compound & space group & system & theory & remark & result & measured \\
\hline
Ta3Nb3In2 & I4mm & - & r²SCAN & - & incompressibility 159 GPa & - \\
HgPbZnCdS4 & Cm & - & BEEF-vdW & - & electron effective mass m* 0.35 mₑ & - \\
ZrMo4Se10 & P-3m1 & - & r²SCAN+rVV10 & - & density 6.585 g cm⁻³; average nearest-neighbor distance 2.573 Å; a-axis length 3.432 Å; c 31.27 Å; mean bond length between the Mo site and its 6 nearest neighbours 2.558 Å & - \\
V2Si5C7 & R3m & - & r²SCAN & - & E_f -0.17 eV per atom & - \\
1T-PtS2 & - & - & LDA & doubtful: it relaxed to a cell whose proportions differ from the given one's by over 8% & V/N 16.5 Å³/atom & volume 18.26 Å³/atom (diffraction) \\
InGa2BSb4 & R3m & at 2 GPa & HISS & - & V/N 26.2 Å³/atom & - \\
BeCu2SnSe4 & C2 & - & PBEsol & doubtful: it relaxed to a cell whose proportions differ from the given one's by over 8% & V/N 21.2 Å³/atom & - \\
Nb2Mn3Al & P4/mmm & - & r²SCAN & - & magnetic moment per atom 0.95 μB/atom & - \\